DFT results

With PBEsol, we obtain for Mn2Pt6Ni in Fmmm (remark: not the ground state) a longitudinal speed of sound in a polycrystal of 4.527 km/s, a transverse speed of sound in a polycrystal of 2.276 km/s and an elastic Debye temperature of 315.2 K.
Calculations on FeCo$_4$Ni$_8$ in C2/m, No. 12 with PBEsol+SOC yield a net magnetic moment of 1.09 μB/atom.
Calculations on CaMgAuIn in C2/m with r2SCAN yield a shortest distance between two atoms of 2.717 Å.
With r2SCAN, we obtain for the neutral point defect Vac$_{O}$ in NiTl$_2$OsO$_6$ in Fm$\bar{3}$m, No. 225 (40-atom supercell) (remark: not the ground state; doubtful: the moment doesn't fit the electron count, so bands are partly filled on this k-mesh) a net spin moment of the cell of 9.408 μB and a largest spin moment on one atom of 1.741 μB.
With PBEsol, we obtain for the (110) surface of SrCa2Al in P4/mmm (8.0 Å film) a work function of 2.89 eV.
With PET-MAD-S 1.6 (machine-learned potential), we obtain for Zr substituting for Ti in TiCoPtAl in I-4m2 (1 in 8) a substitution energy of 0.34 eV.
With HISS, we obtain for a (001)-oriented surface of orthorhombic permanganate of potash in No. 62 (t_film = 3.7 Å) an ionization energy of 9.18 eV.
With WC, we obtain for the (001) surface plane of BaInSb in Pnma, No. 62 (t$_{film}$ = 9.9 Å) a work function of 3.57 eV.
With HSE06, we obtain for K$_3$AgH$_4$ in Imm2, No. 44 a median energy of the optical transitions of 6.075 eV.
Calculations on In substituting for Hg (site 1 of 2) in MgCd3Hg2Te6 in P1 (1 in 4) with SevenNet-0 (machine-learned potential) yield a substitution energy of -0.42 eV.
Calculations on the neutral point defect Pt$_{Ni}$ (site 3 of 3) in Fe$_2$Pt$_3$Ni$_3$ in Pmmm, No. 47 (32-atom supercell) with PBEsol yield a density of states within about 0.4 eV of the Fermi level of 0.973 states/eV per atom, a spin polarisation near the Fermi level of -49.30 %, a net spin moment of the cell of 37.29 μB and a largest spin moment on one atom of 3.081 μB.
Calculations on Si$_7$Ge in Cm, No. 8 with RPA@r²SCAN yield an energy of mixing from Si and Ge in the P63/mmc structure of -2.086 meV/atom.
With PET-MAD-S 1.6 (machine-learned potential), we obtain for the point defect Zn$_{Al}$ in Rh$_3$Ga$_2$Al$_2$ in R$\bar{3}$m, No. 166 (1 out of 8) a substitution energy of 1.03 eV.
With rev-vdW-DF2, we obtain for a neutral Sn-on-Ag antisite in AgSn5 in Fmmm (24-atom cell, Sn-rich) (remark: doubtful: it includes the strain energy of another functional's geometry) a formation energy of 1.40 eV.
With PBEsol, we obtain for the (11-20) surface of MgIn6Sn2 in P-3m1 (10.3 Å film) a work function of 3.82 eV.
With PBEsol, we obtain for the point defect C$_{O}$ in NiTeO$_2$ in R$\bar{3}$m, No. 166 (1 out of 16) a density of states within about 0.4 eV of the Fermi level of 0.469 states/eV per atom, a spin polarisation near the Fermi level of 4.54 %, a net spin moment of the cell of 2.327 μB and a largest spin moment on one atom of 1.341 μB.
Calculations on the (110) surface of BaMg3 in Fm-3m (5.5 Å film) with PET-MAD-S 1.6 (machine-learned potential) yield a surface energy of 0.38 J/m2.
Calculations on the (11$\bar{2}$0) surface plane of RuCoNi$_2$ in P$\bar{6}$m2, No. 187 (t$_{film}$ = 7.6 Å) with r2SCAN (remark: doubtful) yield a work function of 4.21 eV.
Calculations on the point defect Zn$_{Co}$ (next to 4 Co and 8 Ni) in Co$_3$Ni$_8$ in C2/m, No. 12 (11.1% Zn doping) with GAM yield a density of states within about 0.4 eV of the Fermi level of 1.279 states/eV per atom, a spin polarisation near the Fermi level of -77.54 %, a net spin moment of the cell of 30.37 μB and a largest spin moment on one atom of 1.923 μB.
Calculations on the (001) surface of Ta2W in Cmcm (9.2 Å film) with mBEEF yield a density of states within about 0.2 eV of the Fermi level of 0.927 states/eV per atom.
With r²SCAN+rVV10, we obtain for the (010) surface plane of Cs$_2$WO$_2$F$_4$ in C2/m, No. 12 (t$_{film}$ = 12.3 Å) (remark: doubtful: it includes the strain energy of another functional's geometry) a surface energy of 0.29 J/m2.
Calculations on BaLaCuO$_4$ in I4mm, No. 107 with SOGGA yield a density of states within about 0.4 eV of the Fermi level of 0.284 states/eV per atom.
Calculations on the (10$\bar{1}$0) surface plane of ScS in P6$_3$/mmc, No. 194 (t$_{film}$ = 12.3 Å) with HSE06 yield a computed band gap of 0.00 eV. Experiment gives bulk ScS (Fm-3m) a band gap of 0 eV (a metal, no gap).
With HSE06, we obtain for the (11$\bar{2}$0) surface plane of CsAuF$_6$ in R$\bar{3}$m, No. 166 (t$_{film}$ = 16.1 Å) a mean distance to the nearest neighbour of 2.053 Å, a distance between the film's outermost nuclei of 14.88 Å and a shortest distance between two atoms of 1.888 Å.
With PET-OMAD-S (machine-learned potential), we obtain for MgRh$_4$Ge$_6$ in I$\bar{4}$2m, No. 121 a volume of 16.8 Å³/atom.
With HISS, we obtain for Ag7Al in P4/mmm (remark: doubtful) a density of states within about 0.4 eV of the Fermi level of 0.247 states/eV per atom.
Calculations on substitutional vanadium on the Sn site in a sheet of Hf$_2$SnSe$_6$ (1 out of 4) with PBEsol yield a substitution energy of -0.94 eV.
With r²SCAN+D3(BJ), we obtain for a sheet of VSe2 in P63/mmc (1 layer) a net magnetic moment of 0.36 μB/atom.
Calculations on the (101) surface of Mo2Ni in I4/mcm (9.2 Å film) with EAM (force field) yield a surface energy of 2.25 J/m2.
With revTPSS, we obtain for the (010) surface plane of Bi$_2$S$_2$Se in Immm, No. 71 (t$_{film}$ = 13.8 Å) (remark: doubtful: it includes the strain energy of another functional's geometry) a surface energy of 0.20 J/m2.
Calculations on Fe substituting for Mn in Sc2MnS4 in C2/m (1 in 4) with r²SCAN+rVV10 yield a net spin moment of the cell of 1 μB and a largest spin moment on one atom of 4.413 μB.
With rMS-RPBEl, we obtain for the (110) surface plane of Rh$_4$Co$_5$ in I4/mmm, No. 139 (t$_{film}$ = 10.8 Å) (remark: doubtful: it includes the strain energy of another functional's geometry) a surface energy of 2.13 J/m2.